| Formula | Symmetry | System | experiment | Functional | Remark | Result |
|---|---|---|---|---|---|---|
| Hf4TiGeSi2O16 | P-4m2 | - | - | DFT-LDA | - | ΔH_f -3.47 eV/atom |
| monoclinic ordered In0.5Sc0.125Al0.375N | Cm, no. 8 | - | - | GGA-PBE | - | average Sc-site bond length (4 nearest neighbors) 2.120 Å |
| monoclinic CoCdSb2S2 | Pm, no. 6 | - | - | SCAN | - | density of states N(E) averaged over approximately E_F ± 0.2 eV 0.177 states/eV per atom |
| orthorhombic Sn2AsF | Pmn21, no. 31 | at 1 GPa | - | GW (G0W0 from PBEsol) | - | theoretical E_g^dir 0.996 eV |
| monoclinic ordered PtGe0.5Si0.5 | P21/c, no. 14 | - | - | r2SCAN meta-GGA | - | volume per atom 15.8 Å³/atom |
| alpha-Si3N4 | P31c | - | a = 7.818, c = 5.591 Å (α, single crystal, X-ray diffraction), density 3.2 g/cm³ (α, 300 K) | GGA-PBEsol | - | lattice constant a 7.775 Å; unit-cell edge length c 5.636 Å; density ρ 3.158 g/cm^3; ⟨d_NN⟩ 1.732 Å; min. Si–1NN distance 1.726 Å; distance from silicon to the furthest atom in its first coordination sphere 1.753 Å |
| hexagonal CuHg4As3 | P-6m2, no. 187 | - | - | PET-OMat-S (machine-learned potential) | without LO-TO splitting | highest phonon wavenumber at q = 0 (without LO–TO splitting) 205 cm⁻¹ |
| Al3Se2S | - | ultrathin sheet | - | r2SCAN meta-GGA | - | conduction band minimum below the vacuum level 3.83 eV |
| Ga4TeSe3 | P3m1 | -2.4% uniaxial strain along [11-20] | - | SevenNet-l3i5+D3(BJ) (machine-learned potential) | - | min. optical phonon freq. at Γ (imag. as negative) 13.63 cm⁻¹ |
| trigonal ordered Cd0.25Hg0.25Zn0.5S | P3m1, no. 156 | biaxial ε_∥ = -1%, (0001) plane | - | MACE-MPA-0 (machine-learned potential) | - | volume per atom 23.0 Å³/atom |
| Ta3SnS6 | P63/mcm | - | - | GGA-PBE | - | volume per atom 21.5 Å³/atom |
| monoclinic FePdB | Cm, no. 8 | - | - | MACE-MPA-0 (machine-learned potential) | - | B_0 212 GPa |
| Ga3PSb2 | I-4m2 | on the lattice of In3PSb2 | - | r2SCAN meta-GGA | - | min. optical phonon freq. at Γ (imag. as negative) 60.90 cm⁻¹ |
| monoclinic Y3Sc4N7 | C2/m, no. 12 | ordered C2/m structure with 52% unlike-atom pairs | - | LAK | doubtful: it includes the strain energy of another functional's geometry | ΔH_f -1.95 eV/atom |
| orthorhombic RuCuBC | Amm2, no. 38 | with the lattice vectors of CoCuBC | - | r2SCAN meta-GGA | - | density of states N(E) averaged over approximately E_F ± 0.2 eV 0.335 states/eV per atom; mean magnitude of the group velocity on the Fermi surface 4.184 10⁵ m/s |
| 2H-SiC | P63mc | started as wurtzite | volume 10.34 Å³/atom (diffraction) | PBE+D3(BJ) | - | volume per atom 10.3 Å³/atom |
| Ge2HfSiN4O2 | P1 | +1% uniaxial strain along [010] | - | GGA-PBE | - | harmonic average of the effective mass of holes over crystal directions 3.436 mₑ; E_strain 0.525 meV per atom; uniaxial normal stress (compression negative) 1.228 GPa |
| monoclinic Nb2CrSe4 | C2/m, no. 12 | uniaxial strain ∥ [100]: +1% | unstrained Nb2CrSe4 (C2/m): volume 19.17 Å³/atom (diffraction) | BLYP | doubtful | volume per atom 20.7 Å³/atom |
| Na3V6N11 | P4bm | - | - | GGA-PBEsol | - | electron effective mass 1.41 mₑ |
| Ni8As6BiSb | Fmm2 | +1.5% uniaxial strain along [001] | - | GGA-PBE | - | density of states N(E) averaged over approximately E_F ± 0.4 eV 0.615 states/eV per atom; E_strain 1.061 meV per atom; uniaxial normal stress (compression negative) 1.404 GPa |
| Ag2Zn | I4/mmm | - | - | DFT-LDA | - | volume per atom 15.1 Å³/atom |
| FeCoPtNi | Pmmm | - | - | GGA-PBEsol | doubtful: it includes the strain energy of another functional's geometry | ΔH_f -0.12 eV/atom |
| BaMg2Bi2 | P-3m1 | - | - | GGA-PBE | doubtful: the cell isn't fully relaxed | ΔH_f -0.62 eV/atom |
| monoclinic PbZn5S3Se3 | Cm, no. 8 | - | - | GGA-PBEsol | - | harmonic average of the effective mass of holes over crystal directions 0.640 mₑ |